First-principles data

Calculations on hexagonal BN (under uniaxial strain of +1.6% in the [1-100] direction, other dimensions fixed) with GFN1-xTB (tight binding) yield a total energy per atom referenced to zero strain of 6.010 meV/atom and a longitudinal stress in uniaxial tension (+) or compression (−) of 12.93 GPa. Calculations on Al1 As1 Cu1 Pt1 in Pmn2_1, orthorhombic with MACE-MPA-0 (machine-learned potential) (remark: doubtful: it relaxed to a cell whose proportions differ from the given one's by over 8%; without LO-TO splitting) yield a top zone-centre optical mode of 277 cm-1. With DFT-PBEsol, we obtain for Hf1 Nb1 O8 Ti2 in Cm, monoclinic (biaxially strained by +1.6% in the (100) plane) a first-shell Hf bond distance (max.) of 2.265 Å and a (100) out-of-plane strain of -1.760 %. With PET-OMat-S (machine-learned potential), we obtain for ordered InP0.4As0.6 in R3m, rhombohedral an elastic stiffness coefficient c44 of 24.67 GPa. With DFT-PBE, we obtain for ordered RuSi0.25Ge0.75 in Pm, monoclinic (at a pressure of 6 GPa) a computed band-gap energy of 0.00 eV. Calculations on Ge1 Si2 in I-4m2, tetragonal (under uniaxial strain of -1% in the [001] direction) with HSE06@PBE yield a computed minimum direct band gap of 1.027 eV. Calculations on WMo3Te8 in Pmm2 (-1% uniaxial strain along [001]) with rev-vdW-DF2 yield an a-axis lattice constant of 3.543 Å, a b of 14.10 Å, a c lattice constant of 6.063 Å, a calculated density of 8.184 g/cc, an avg. NN distance rNN of 2.725 Å and a minimum distance from Te to its nearest neighbors of 2.724 Å. Calculations on Nb1 O6 Sb1 Sr2 in Pmm2, orthorhombic with DFT-PBEsol yield an E_f of -2.35 eV per atom. Calculations on Hf2 N4 Nb1 Ta1 in Pmm2, orthorhombic with DFT-PBEsol (remark: doubtful) yield a mean Hf-site bond distance (CN = 6) of 2.245 Å. With DFT-PBEsol, we obtain for Co4 Fe3 Pd4 Pt1 in Pmm2, orthorhombic (biaxially strained by -0.75% in the (010) plane) a first-shell Pd bond distance (max.) of 2.639 Å and a (010) out-of-plane strain of 0.865 %. With PET-OMat-S (machine-learned potential), we obtain for C1 Ga2 Ni2 Y1 in I4/mmm, tetragonal a min. optical phonon freq. at Γ (imag. as negative) of 86.56 cm-1. With DFT-PBE, we obtain for Al2 O3 in R-3m, rhombohedral (remark: doubtful) a volume per atom of 24.7 Å³ per atom. Experimentally, Al2 O3 (R-3c) has a volume of 8.48 Å³/atom (diffraction). With PBE+D3(BJ), we obtain for NbS2Cl2 in C2/m (-2.4% uniaxial strain along [001]) a first-shell Nb bond distance (max.) of 2.876 Å and an average strain perpendicular to the loading direction of 0.429 %. With r²SCAN+rVV10, we obtain for ordered In0.5Ga0.5P in P3m1, trigonal a computed minimum direct band gap of 1.047 eV. In experiments on In0.5Ga0.5P (alloy, F-43m), the band gap is 1.9 eV (295 K). Calculations on a 2D form of Al1 Au1 Se2 (biaxial in-plane strain ε = +0.75%) with MACE-MPA-0 (machine-learned potential) (remark: doubtful: it relaxed to a cell whose proportions differ from the given one's by over 8%) yield a total energy per atom referenced to zero strain of 0.704 meV/atom and a mean in-plane 2D stress (positive = tensile) of 0.327 N/m. Calculations on Ge1 S1 Sn1 Te1 in R3m, rhombohedral (biaxially strained by -2.4% in the (0001) plane) with rev-vdW-DF2 yield a computed minimum direct band gap of 0.431 eV. Calculations on NaPb2Se6I in Fm-3m with SevenNet-0 (machine-learned potential) yield an E_f of 0.20 eV per atom. Calculations on Al2 In1 P3 in P3m1, trigonal with DFT-PBE yield a volume per atom of 22.6 Å³ per atom. Calculations on rock-salt AlN with DFT-PBE yield a volume per atom of 8.4 Å³ per atom. As measured, AlN (P63mc) has a volume of 10.43 Å³/atom (diffraction). Calculations on H2 I1 Na1 O2 in Cmcm, orthorhombic with SevenNet-0 (machine-learned potential) (remark: doubtful: it relaxed to a cell whose proportions differ from the given one's by over 8%) yield a volume per atom of 16.3 Å³ per atom. Calculations on Zr2Rh2BiSb in R3m (+1.5% uniaxial strain along [0001]) with DFT-PBE yield a total energy per atom referenced to zero strain of 2.083 meV/atom and a longitudinal stress in uniaxial tension (+) or compression (−) of 2.153 GPa. With DFT-PBEsol, we obtain for NaCl-type NaI a hole eff. mass (directional harmonic avg.) of 0.735 mₑ. With DFT-PBE, we obtain for ordered In0.5Al0.5P in F-43m, cubic a hole eff. mass (directional harmonic avg.) of 0.275 mₑ. With DFT-PBEsol, we obtain for Ge1 Ir1 Pt1 in F-43m, cubic an E_f of -0.25 eV per atom. With r²SCAN+rVV10+SOC, we obtain for Bi1 O4 Sb1 in P-1, triclinic (at a pressure of 5 GPa) a computed minimum direct band gap of 2.611 eV. With SevenNet-0 (machine-learned potential), we obtain for Ni1 Pd1 Si2 in Pmn2_1, orthorhombic (remark: doubtful: it relaxed to a cell whose proportions differ from the given one's by over 8%) a B0 of 150 GPa. Calculations on BaCrSb2 in I4/mmm with PET-OMat-S (machine-learned potential) (remark: not the ground state) yield an E_f of -0.38 eV per atom. With DFT-PBE, we obtain for As2 Ga2 In1 P1 in Imm2, orthorhombic a hole eff. mass (directional harmonic avg.) of 0.080 mₑ. With PET-OMat-S (machine-learned potential), we obtain for Ag3 Hf1 in P6_3/mmc, hexagonal a Hill-averaged shear modulus GH of 29.50 GPa, a Young's modulus E in the Hill approximation of 80.89 GPa, an elastic stiffness coefficient c11 of 137.9 GPa, an elastic stiffness coefficient c12 of 87.71 GPa, an elastic stiffness coefficient c13 of 80.77 GPa and an elastic stiffness coefficient c33 of 167.7 GPa. Calculations on anhydrite II (CaSO4) (biaxially strained by -2.4% in the (001) plane) with DFT-PBEsol yield an ε(0) of 6.6. In the lab, unstrained CaSO4 (anhydrite, Cmcm) shows a static permittivity of 6.5. Calculations on Hf1 O4 Sn1 in Cmmm, orthorhombic with WC yield a min. optical phonon freq. at Γ (imag. as negative) of 100.1 cm-1. With DFT-PBEsol, we obtain for CsReN2F2 in C2/c a volume per atom of 18.7 Å³ per atom.